Computed values

crystal; symmetry; case; theory; volume [Å^3/atom]; expt.
GeSiC; #46; 6 GPa; DFT (PBEsol); 12.8; -
Fe3Co4Mn3; #156; -; DFT (PBEsol); 10.0; -
Ca2Zn4AlSn3; #21; -; DFT (PBEsol); 21.6; -
chromium hexafluoride; #148; 4 GPa; rev-vdW-DF2; 10.9; -
CaCuBi; #186; -; DFT (PBEsol); 22.9; -
CsErCdSe3; #63; -; PET-OMat-S (machine-learned potential); 32.6; -
post-aragonite calcium carbonate; -; -; MACE-MPA-0 (machine-learned potential); 11.3; CaCO3 (R-3c): volume = 12.26 Å³/atom (diffraction)
C2N2S2Se; #62; -; r2SCAN+D3(BJ)-ATM; 19.4; volume = 20.37 Å³/atom (diffraction)
HfZr3Se12; #8; +1.5% strain applied along the [010] axis; HSE06+D3; 24.3; -
Sr2LaTaO6; #12; under biaxial strain of -1% in the (001) plane; HSE06 hybrid DFT; 15.0; -
Si5GeC4; #44; +1% strain applied along the [100] axis; DFT (PBEsol); 11.9; -
2H-zinc selenide; -; -1.5% strain applied along the [11-20] axis; HSE06 hybrid DFT; 23.0; unstrained ZnSe (P63mc): volume = 22.39 Å³/atom (diffraction)